With vdW-DF2, we obtain for tetragonal RuFe3Al4 (P4/mmm, #123) a net magnetic moment μ of 0.26 μB/atom. Calculations on Co5AlCu (I4mm) with PET-OMat-S (machine-learned potential) yield a bulk modulus K of 171 GPa. With r2SCAN meta-GGA, we obtain for rhombohedral Mn6Si (R-3m, #166) (remark: doubtful) a crystallographic density D_x of 6.164 g/cm³, an average nearest-neighbor distance ⟨d_NN⟩ of 2.584 Å, a lattice parameter along the a axis of 4.269 Å, a c of 18.32 Å and a mean first-shell distance at the Mn site of 2.750 Å. With r2SCAN+rVV10, we obtain for Sn3Ta2SSe9 (P3m1) a density of states within about 0.4 eV of the Fermi energy of 0.275 states/eV per atom. Calculations on orthorhombic U3O8 (Cmmm, #65) (+1.5% isotropic strain within the (010) plane) with MS1 yield an average volume per atom of 15.4 Å^3/atom. When unstrained U3O8 (C222) is measured, the volume is 15.08 Å³/atom (diffraction). With HSE06 hybrid DFT, we obtain for tetragonal WFeIr6 (P4/mmm, #123) an E_f of -0.36 eV atom⁻¹. Calculations on orthorhombic B8P6SbAs (Amm2, #38) with TM yield an effective mass of electrons of 0.30 mₑ. Calculations on orthorhombic BeHg3TeS3 (Amm2, #38) with HSE06 hybrid DFT yield a computed lowest direct band-gap energy E_dir of 0.868 eV and an optical transition energy (median) of 5.260 eV. With MACE-MPA-0 (machine-learned potential), we obtain for triclinic Mg2CuInSe4 (P1, #1) (P1 ordered phase, 54% dissimilar pairs) a G_H of 15.92 GPa, a Hill Young's modulus E_H of 42.62 GPa, a highest Γ-point phonon frequency of the simulation cell of 294.4 cm-1, a relative energy vs. the Cm ordering with 46% heteroatomic pairs of 16.78 meV/atom, a VRH Poisson's ratio of 0.339 and a v_L (polycrystal) of 3.899 km/s. With r2SCAN meta-GGA, we obtain for rhombohedral Sc3Fe2Co6Ni (R-3m, #166) a net magnetic moment μ of 1.08 μB/atom. With PBEsol+D3(BJ), we obtain for monoclinic TeAsI (P21/m, #11) (-1.2% isotropic strain within the (100) plane) a directionally averaged hole effective mass (harmonic mean) of 0.667 mₑ. With PET-OMat-S (machine-learned potential), we obtain for CuCoCl3Br (P1) an average volume per atom of 28.1 Å^3/atom. Calculations on rhombohedral CoAg (R-3m, #166) (pressure: 2 GPa) with DFT (PBEsol) yield an average volume per atom of 13.5 Å^3/atom. With DFT (PBEsol), we obtain for rhombohedral Y2PtPd3 (R-3m, #166) (remark: without LO-TO splitting) a highest-frequency Γ mode without LO–TO splitting of 272 cm-1. With WC, we obtain for monoclinic Ba3Sc2Bi4 (C2/m, #12) (remark: doubtful) an effective mass of electrons of 1.52 mₑ. With r2SCAN+rVV10, we obtain for tetragonal SnO (I4/m, #87) a directionally averaged hole effective mass (harmonic mean) of 0.907 mₑ. With r2SCAN meta-GGA, we obtain for tetragonal Mg4GeTeSe4 (I4/m, #87) a crystallographic density D_x of 4.633 g/cm³, an average nearest-neighbor distance ⟨d_NN⟩ of 2.700 Å, a lattice parameter along the a axis of 8.831 Å, a c of 5.638 Å and a mean distance d_avg of the 6 nearest atoms from the Mg site of 2.795 Å. With vdW-DF2, we obtain for trigonal Pb3SnCd2Te6 (P-3m1, #164) a computed energy band gap of 0.00 eV. With PET-MAD-S 1.6+D3(BJ) (machine-learned potential), we obtain for trigonal SrGaSiH (P3m1, #156) (+2.4% isotropic strain within the (10-10) plane) (remark: without LO-TO splitting) a highest-frequency Γ mode without LO–TO splitting of 1084 cm-1. With HISS, we obtain for MgNi2Te3 (P6322) (+1.6% biaxial strain in the (0001) plane) an average volume per atom of 20.7 Å^3/atom. With DFT (PBEsol), we obtain for CdAl4P4Se (R3m) an average volume per atom of 21.7 Å^3/atom. With HSE06 hybrid DFT, we obtain for tetragonal HfSi5N8 (I-4, #82) ((001) in-plane biaxial strain of +3%, no out-of-plane cell relaxation) an average nearest-neighbor distance ⟨d_NN⟩ of 1.783 Å, a distance from nitrogen to the closest atom in its first coordination shell of 1.732 Å and a maximum distance from N to its first-shell neighbors of 1.858 Å. With HSE06 hybrid DFT, we obtain for tetragonal ZrNi2In5 (I4/mmm, #139) (+1.5% isotropic strain within the (001) plane) a computed energy band gap of 0.00 eV. Calculations on rhombohedral NbMo6 (R-3m, #166) (-1.2% isotropic strain within the (0001) plane) with HLE17 yield a density of states within about 0.2 eV of the Fermi energy of 0.627 states/eV per atom. Calculations on WAlO4 (Cmmm) (+1.5% uniaxial strain along [010]) with HSE06 hybrid DFT yield a computed energy band gap of 0.00 eV. Calculations on trigonal Sc2C (P-3m1, #164) (-0.75% isotropic strain within the (0001) plane) with OFR2 yield an average volume per atom of 17.5 Å^3/atom. With HSEsol, we obtain for rhombohedral In (R-3m, #166) a computed energy band gap of 0.00 eV. In experiments on In (I4/mmm), the band gap is 0 eV (a metal, no gap). With rev-vdW-DF2, we obtain for rhombohedral Hf3TiSe8 (R-3m, #166) a density of states within about 0.4 eV of the Fermi energy of 0.199 states/eV per atom. Calculations on CrTa4ZrB6 (P2/m) with r2SCAN+rVV10 yield a density of states within about 0.4 eV of the Fermi energy of 0.263 states/eV per atom. Calculations on trigonal MoTaSeTe3 (P3m1, #156) with HSE06 hybrid DFT yield a computed energy band gap of 0.00 eV. Calculations on YSi2 (P6/mmm) (+1% uniaxial strain along [0001]) with HSE06 hybrid DFT yield a computed energy band gap of 0.00 eV. Measurements on unstrained YSi2 (phase not stated) find a band gap of 0 eV (metallic, no gap). Calculations on CuAu-type NiPt ((100) in-plane biaxial strain of +2.4%, no out-of-plane cell relaxation) with PET-OMat-S (machine-learned potential) yield a ΔE vs. the undeformed cell of 21.05 meV/atom and an average in-plane stress (tensile positive) of 9.976 GPa.